strontium copper oxide Sr₂Cu₃O₅ [Cmmm, #65], (010) biaxial strain, ε∥ = +2%, ε⊥ = 0 by HSE -> electronic density of states near the Fermi level (within about 0.2 eV) 0.260 states/eV per atom, elastic strain energy 7.149 meV per atom, mean in-plane stress σ∥ (positive = tensile) 4.086 GPa
C₂₂H₁₈O₂ [P1̄, #2], under 3 GPa by rVV10 -> a-axis lattice constant 7.833 Å, b-axis lattice constant 9.064 Å, unit-cell parameter c 9.788 Å, mass density 1.583 g cm⁻³, mean nearest-neighbour distance 1.145 Å, min. C–1NN distance 1.082 Å [experimental value: C22H18O2 (P-1): a = 8.128, b = 9.465, c = 10.758 Å (single crystal, 100 K, single-crystal X-ray diffraction, on the paper's own axes)]
hafnium zirconium oxide HfZrO₄ [P4/nmm, #129] by GGA-PBEsol -> mean atomic volume 11 Å^3/atom
LaMn₂Si₂C [P4/mmm, #123], opposite spins on successive (001) layers by GGA-PBEsol -> a-axis lattice constant 3.901 Å, unit-cell parameter c 5.362 Å, mass density 6.451 g cm⁻³, mean nearest-neighbour distance 2.222 Å
C₁₁H₂₀N₂O₃ [P1, #1], under 2 GPa by HSE06+BSE -> lowest direct exciton binding energy 3.136 eV, lowest bright exciton energy 5.086 eV, refractive index at 589 nm including excitonic effects 1.737
LaHO₂ [P2₁/m, #11], with the lattice vectors of TbHO₂ by GGA-PBEsol -> mean nearest-neighbour distance 1.634 Å, average La-site bond length (7 nearest neighbors) 2.367 Å
Zn₂Cd₂S₃Se [Pmm2, #25] by HSE -> mass density 4.716 g cm⁻³, mean nearest-neighbour distance 2.427 Å, a-axis lattice constant 4.035 Å, b-axis lattice constant 8.030 Å, unit-cell parameter c 5.768 Å, average Zn-site bond length (4 nearest neighbors) 2.399 Å
iron copper bismuth oxide FeCuBi₂O₆ [R3, #146] by PET-OMat-S (machine-learned potential) (remark: not the ground state; without LO-TO splitting) -> ω_max(Γ) 555 cm^-1
GaAlPAs [P3m1, #156], (0001) biaxial strain, ε = -1.5% by PBEsol+D3(BJ) -> directional harmonic mean hole mass ⟨1/mh*⟩⁻¹ 0.213 m_0, elastic strain energy 5.911 meV per atom, mean in-plane stress σ∥ (positive = tensile) -2.960 GPa
Li3AgLu4S8 [P-3m1] by r2SCANh -> calculated Eg^dir 2.511 eV, median energy of optical transitions 7.103 eV
cubic Laves phase NbCo₂, [001] axis strained uniaxially by +3% by r²SCAN -> mass density 9.327 g cm⁻³, mean nearest-neighbour distance 2.475 Å, min. Co–1NN distance 2.337 Å, maximum distance from Co to its first-shell neighbors 2.383 Å, ⟨ε⊥⟩ -0.903 %
beryllium cadmium mercury selenide BeCdHgSe₃ [Cm, #8] by MN12-SX -> calculated bandgap 1.5 eV